Simulation summary

HSE06@PBE run on cubic perovskite LAO finished: calculated band gap = 5.16 eV; vs experiment: LaAlO3 (R-3c): band gap 5.6 eV (single crystal, optical measurement)
HSE06 run on In2Ga5As7 (R3m, No. 160) finished: calculated band gap = 0.68 eV
r2SCAN run on Ti4GaSn (P-6m2, No. 187) finished: calculated band gap = 0.00 eV
HSE06 run on B2 NiMn, +1% biaxial strain in the (001) plane finished: calculated band gap = 0.00 eV; vs experiment: unstrained NiMn (L1_0, P4/mmm): band gap 0 eV (a metal, no gap)
HSEsol run on Cs2TiF2I4 (C2/m, No. 12) finished: calculated band gap = 1.82 eV
MN12-L run on YAu4Ag2 (I4/mmm, No. 139) finished: calculated band gap = 0.00 eV
HLE17 run on CrPt12Zn3 (P4/mmm, No. 123), -1.5% biaxial strain in the (001) plane finished: calculated band gap = 0.00 eV
HSE06 run on FrAgSnCl2F4 (C2, No. 5) finished: calculated band gap = 4.38 eV
optB88-vdW run on Y3Ru2Zn4 (C2/m, No. 12), +3% biaxial strain in the (001) plane, other dimensions held finished: calculated band gap = 0.00 eV
r2SCAN run on KSnSb (P63mc, No. 186) finished: calculated band gap = 0.52 eV; vs experiment: optical gap 0.54 eV (from a Tauc plot for an indirect gap, at an unstated temperature, by diffuse reflectance)
PBEsol run on Y4SeTe5 (C2/m, No. 12), +2.4% biaxial strain in the (010) plane finished: calculated band gap = 0.00 eV
TM run on Ca4RuO6 (R-3c, No. 167), -2.4% uniaxial strain along [0001] finished: calculated band gap = 0.00 eV
r2SCAN run on BaAg2GeSSe3 (P1, No. 1) finished: calculated band gap = 0.66 eV
HSE06 run on Ba2BiNbO6 (P-1, No. 2) finished: calculated band gap = 3.04 eV; vs experiment: Ba2BiNbO6 (double perovskite, R-3): band gap 2.8 eV (film, 300 K, UV-vis-NIR absorption)
LDA run on CoPt6Sn (P4/mmm, No. 123) finished: calculated band gap = 0.00 eV
PBEsol run on Pb3Hg2S4Te (Imm2, No. 44) (remark: doubtful: it relaxed to a cell whose proportions differ from the given one's by over 8%) finished: calculated band gap = 0.60 eV
r2SCAN run on Mg2SnCdSe4 (C2/m, No. 12), on the lattice of Mg2SnZnSe4 finished: calculated band gap = 0.48 eV
HSE12s run on NbRu5CoAl5 (I-4m2), at 3 GPa finished: calculated band gap = 0.00 eV
PBEsol+DMFT run on BaCaMnO4 (I4mm), +1.5% uniaxial strain along [001], other dimensions held finished: calculated band gap = 1.35 eV
r2SCAN run on Cu3In2Bi (Amm2, No. 38), at 5 GPa finished: calculated band gap = 0.00 eV
r2SCAN run on Ti3VO8 (Immm, No. 71), +1.5% biaxial strain in the (100) plane, other dimensions held finished: calculated band gap = 0.25 eV
AM05 run on HfZr2Ag (P4/mmm, No. 123), -2% biaxial strain in the (110) plane finished: calculated band gap = 0.00 eV
rev-vdW-DF2 run on ReSSe (P63mc, No. 186) finished: calculated band gap = 0.00 eV; vs experiment: ReSSe (alloy, P-1): optical gap 1.39 eV (exciton peak in optical absorption)
LDA run on BaSrGeS4 (P21/m, No. 11), -1.6% uniaxial strain along [100] finished: calculated band gap = 2.42 eV
r2SCAN run on Co4N (tetracobalt nitride) (Pm-3m, No. 221), at 8 GPa finished: calculated band gap = 0.00 eV
HSE06 run on Cu2In2S3Te (C2), at 2 GPa finished: calculated band gap = 1.24 eV
HSE06 run on Hf3Cr2C4N (R3m, No. 160) finished: calculated band gap = 0.00 eV
PBEsol+SOC run on RbLaS2 (P63/mmc) finished: calculated band gap = 2.53 eV; vs experiment: RbLaS2 (R-3m): band gap 3.84 eV (doped, band edge in photoluminescence excitation)
r²SCAN+D4 run on SiS2 (silicon disulfide) (Pa-3, No. 205) finished: calculated band gap = 0.00 eV
LC-ωPBE run on CSe2 (carbon diselenide) (R-3c, No. 167), at 1 GPa finished: calculated band gap = 7.61 eV
HSE06 run on Mg2CdZnTe4 (I-42m) finished: calculated band gap = 2.42 eV
GW (G₀W₀@PBE) run on MnAl (Pm-3m) finished: calculated band gap = 0.00 eV